First-principles data

1. monoclinic Ag3 F7 Sn1 (Cm): PET-MAD-S 1.6 (machine-learned potential) volume 14.2 Å³/atom
2. tetragonal Cd1 Fe2 Ti8 Zn1 (I4/mmm): AM05 volume 15.2 Å³/atom
3. orthorhombic Nb1 Si1 W1 (Fmmm): GGA-PBEsol volume 15.1 Å³/atom
4. monoclinic Na1 Rb1 S2 Zn1 (C2/c): BLYP+D3(BJ) volume 24.5 Å³/atom
5. orthorhombic Ge1 Si3 (Pmm2): GGA-PBEsol volume 20.6 Å³/atom
6. monoclinic Ba1 Ca3 Mg1 Te5 (Cm): BEEF-vdW volume 34.5 Å³/atom
7. MgLaYAl (F-43m): N12-SX volume 27.4 Å³/atom
8. B3 beryllium telluride: r²SCAN volume 22.7 Å³/atom
9. PdAuIn4 (P4/mmm): GGA-PBEsol volume 22.3 Å³/atom
10. dhcp Pd (P63/mmc), +0.8% uniaxial strain along [11-20]: r²SCAN volume 15.0 Å³/atom; vs expt.: unstrained Pd (Fm-3m): volume = 14.75 Å³/atom (diffraction)
11. rhombohedral Br6 Cu2 Te1 (R-3), -2.4% strain applied along the [1-100] axis: HSE06+D3 (remark: doubtful: the cell may not be fully relaxed) volume 29.5 Å³/atom
12. trigonal Al1 C1 N1 Si1 (P3m1), -3% isotropic strain within the (11-20) plane: r²SCAN volume 9.9 Å³/atom
13. orthorhombic Ta5 W1 (Cmmm): PET-OMAD-S (machine-learned potential) volume 17.3 Å³/atom
14. Sr2YInAg2Se6 (Cm): r²SCAN volume 25.8 Å³/atom
15. orthorhombic Hf1 Nb5 (Cmmm), P = 7.5 GPa: MACE-MPA-0 (machine-learned potential) volume 18.1 Å³/atom
16. monoclinic Al1 B1 In1 Sb3 (Cm): GGA-PBEsol volume 26.5 Å³/atom
17. trigonal In1 La1 Si2 (P-3m1), -4.5% isotropic strain within the (11-20) plane: HSE06 volume 22.4 Å³/atom
18. Rb2K2Na4SeS3 (I4mm): SevenNet-0 (machine-learned potential) volume 28.7 Å³/atom
19. RbSbF6 (Fm-3m): PET-MAD-S 1.6 (machine-learned potential) volume 25.5 Å³/atom
20. orthorhombic Mg3 Si4 Y2 Zn1 (Fmmm): r2SCAN-L volume 19.2 Å³/atom
21. trigonal F6 Li1 Rb1 Ti1 (P312): GGA-PBEsol volume 15.9 Å³/atom
22. cubic Pd1 Sn2 (Fm-3m): GGA-PBEsol volume 22.3 Å³/atom; vs expt.: Pd1 Sn2 (I41/acd): volume = 21.37 Å³/atom (diffraction)
23. orthorhombic Au5 Os1 (Cmmm): r2SCAN+rVV10 volume 16.6 Å³/atom
24. arsenopyrite-type iridium pernitride: SevenNet-l3i5 (machine-learned potential) volume 9.4 Å³/atom
25. V4CuZn (P4/mmm): r²SCAN volume 13.0 Å³/atom
26. orthorhombic Al1 As1 In1 Sb1 (Pmm2), +1.2% strain applied along the [010] axis: BEEF-vdW volume 30.2 Å³/atom
27. orthorhombic Cu1 Ge1 Ir1 S4 (Imma): SOGGA volume 16.9 Å³/atom
28. tetragonal Ag1 Cd1 Ti1 Zn1 (P4mm): HISS volume 17.2 Å³/atom
29. La4O4TeS (Cmmm): r²SCAN volume 21.2 Å³/atom
30. orthorhombic Nb2 Sb1 Ti1 (Ama2): GGA-PBEsol volume 17.7 Å³/atom
31. cubic Al1 Ga1 Ir2 (Fm-3m): HSE06 volume 13.5 Å³/atom
32. tetragonal Al1 Ni6 Ta1 (P4/mmm): r²SCAN volume 11.5 Å³/atom